| formula | space group | system | experiment | theory | remark | result |
|---|---|---|---|---|---|---|
| Ga₂SnGeS₆ | Fdd2, #43 | geometry optimized at the r²SCAN+rVV10 level | - | CAM-B3LYP | - | theoretical minimum direct band gap 4.93 eV |
| o-LiBH₄ | - | - | - | PET-MAD (a learned potential that was trained on r2SCAN), at its own relaxed structure and not DFT's | - | average volume per atom 8.7 Å³ per atom |
| Li₂SiO₃ | Cmc2₁, #36 | - | formation enthalpy -1648.1 kJ/mol, or -2.8469 eV/atom (298 K) | r2SCAN+D4 | - | enthalpy of formation -2.77 eV per atom |
| CrCl₂ | Pnnm, #58 | - | ordered moment 3.68 μB (for Cr, 4.2 K) | revPBE+D3 | D3 may have made this false | spin moment per Cr atom 3.30 Bohr magnetons |
| spinel FeCr₂S₄ | Fd3̄m, #227 | - | ordered moment 3.69 μB (for Fe, 4 K, neutron powder diffraction), ordered moment 2.9 μB (for Cr, 4.2 K, neutron powder diffraction) | BEEF-vdW | - | spin moment per Fe atom 3.10 Bohr magnetons; spin moment per Cr atom 2.69 Bohr magnetons |
| LiOH | P4/nmm, #129 | - | volume 9.08 Å³/atom (diffraction) | PET-MAD (a learned potential that was trained on r2SCAN), at its own relaxed structure and not DFT's | - | average volume per atom 8.6 Å³ per atom |
| WCl6 | R-3 | - | volume 25.50 Å³/atom (diffraction) | rev-vdW-DF2 | - | average volume per atom 25.4 Å³ per atom |
| rock salt PbSe | - | geometry optimized at the r²SCAN+rVV10 level | refractive index 4.6 (at 3000 nm) | HSE | on the structure from r²SCAN+rVV10, of the electrons alone, at long wavelengths | refractive index n 4.07; birefringence 0.000 |
| Sr₂CuO₂Br₂ | I4/mmm, #139 | - | - | HSEsol | - | static dielectric constant κ 8.4 |
| CaGeO₃ perovskite | Pnma, #62 | - | - | r²SCAN | - | energy required to separate the solid into free neutral atoms 5.37 eV per atom |
| CuAu-type NbIr | - | - | - | SCAN | - | enthalpy of formation -0.68 eV per atom |
| perovskite KNiF₃ | Pm3̄m, #221 | - | ordered moment 2.2 μB (cubic, for Ni, 4.2 K) | r2SCANh | - | spin moment per Ni atom 1.73 Bohr magnetons |
| Pb₂MnO₄ | P4̄2₁c, #114 | - | - | revTPSS | in its own antiferromagnetic order | total magnetic moment per atom 0.00 μ_B/atom |
| orthorhombic TiPd martensite | - | - | - | revPBE+D3 | - | spin moment per Ti atom 0.00 Bohr magnetons |
| LiEuPSe₄ | Ama2, #40 | - | - | PBE+D3 | - | spin moment per Eu atom 6.74 Bohr magnetons |
| CsVO₃ | Pbcm, #57 | - | - | r²SCAN | - | enthalpy of formation -2.52 eV per atom |